Computed values

formula & space group & method & volume [Å³/atom] & expt. \\
\hline
NbTi2SiC4 & P3m1 & PBEsol & 12.4 & - \\
Hf2TiTe6 & R-3, rhombohedral & rVV10 & 30.3 & - \\
ordered Zn0.5Cd0.5GeO3 & R3, rhombohedral & PBEsol & 10.1 & - \\
DyTi2InGa3 & Fmm2, orthorhombic & PET-OMat-S (machine-learned potential) & 18.9 & - \\
Na3Ca2BiO6 & Fddd, orthorhombic & HSE06 & 13.4 & volume 13.41 Å³/atom (294 K, diffraction) \\
IrCo2Ga & F-43m & PBEsol & 12.2 & - \\
Cs2KMoBrCl5 & I4mm & LDA & 28.6 & - \\
CsAuSe2S & C2/c, monoclinic & PBEsol & 29.7 & - \\